Computed values

SnGeS3 (P21/c, #14) by hybrid DFT (HSE06) -> calculated widest gap near the Fermi level 2.170 eV, calculated gap between filled and empty levels 2.170 eV; vs measured: band gap 2.23 eV
Sc5Al3N8 (P-4, #81), point defect v(N)^{0} (next to 2 Al and 2 Sc), 32-atom simulation cell by DFT (r2SCAN) -> calculated widest gap near the Fermi level 1.019 eV, calculated gap between filled and empty levels 0.266 eV
CsRbHgTe (F-43m, #216), point defect v(Rb)^{0}, 32-atom simulation cell by hybrid DFT (HSE06) -> calculated widest gap near the Fermi level 1.318 eV, calculated gap between filled and empty levels 0.378 eV, net spin moment of the cell 1 μB, largest spin moment on one atom 0.183 μB
Tl2PtCl5Br (I4mm, #107) by DD-r2SCANH -> calculated widest gap near the Fermi level 3.710 eV, calculated gap between filled and empty levels 3.710 eV
Ga8P5As3 (P1, #1), point defect S(As) (site 3 of 3), 1/6 substitution by DFT (r2SCAN) -> calculated widest gap near the Fermi level 1.498 eV, calculated gap between filled and empty levels 0.000 eV
SrBi2S4 (R-3m, #166), point defect Sn(Bi), 1/8 substitution by DD-RSH-CAM (remark: doubtful: the moment doesn't fit the electron count, so bands are partly filled on this k-mesh) -> calculated widest gap near the Fermi level 0.698 eV, calculated gap between filled and empty levels 0.000 eV, net spin moment of the cell 0.500 μB, largest spin moment on one atom 0.157 μB
In3Ga4P6As (Imm2, #44), point defect Se(P) (site 3 of 6), 1/12 substitution by hybrid DFT (HSE06) -> calculated widest gap near the Fermi level 1.278 eV, calculated gap between filled and empty levels 0.000 eV
Zn4In4PO9 (R3m), middle pair by hybrid DFT (HSE06) -> calculated widest gap near the Fermi level 0.581 eV, net spin moment of the cell 2 μB, largest spin moment on one atom 0.440 μB
KFeSSe (P2, #3) by r2SCAN+rVV10 -> calculated widest gap near the Fermi level 1.133 eV, calculated gap between filled and empty levels 1.133 eV
barium digermanide (Pnma, #62) by DFT (r2SCAN) -> calculated widest gap near the Fermi level 0.809 eV, calculated gap between filled and empty levels 0.809 eV; vs measured: band gap 1.0 eV (orthorhombic)
alpha-molybdenum trioxide (Pnma, #62) by hybrid DFT (HSE06) -> calculated widest gap near the Fermi level 3.272 eV, calculated gap between filled and empty levels 3.272 eV; vs measured: band gap 3.0 eV (orthorhombic layered)
MgZn6Se7 (R3m, #160), point defect v(Se)^{0} (site 1 of 7), 42-atom simulation cell by r2SCAN0 -> calculated widest gap near the Fermi level 3.254 eV, calculated gap between filled and empty levels 3.254 eV
Ba3SrTa2O9 (P-3m1, #164) by evGW0@r2SCAN -> calculated widest gap near the Fermi level 5.451 eV, calculated gap between filled and empty levels 5.451 eV
CdZn3S2Te2 (P-4m2), I substituting for Te, 1 in 8 by hybrid DFT (HSE06) -> calculated widest gap near the Fermi level 1.564 eV, calculated gap between filled and empty levels 0.000 eV
MgCdTe2 (Pmc21, #26) by evGW@r2SCAN -> calculated widest gap near the Fermi level 2.698 eV, calculated gap between filled and empty levels 2.698 eV
Cu2ZnSiS4 (Pmn21), Sb substituting for Cu, 1 in 8 by hybrid DFT (HSE06) -> calculated widest gap near the Fermi level 1.649 eV, calculated gap between filled and empty levels 1.649 eV; vs measured: undoped Cu2ZnSiS4 (orthorhombic, wurtzite-derived, Pmn21): band gap 3.25 eV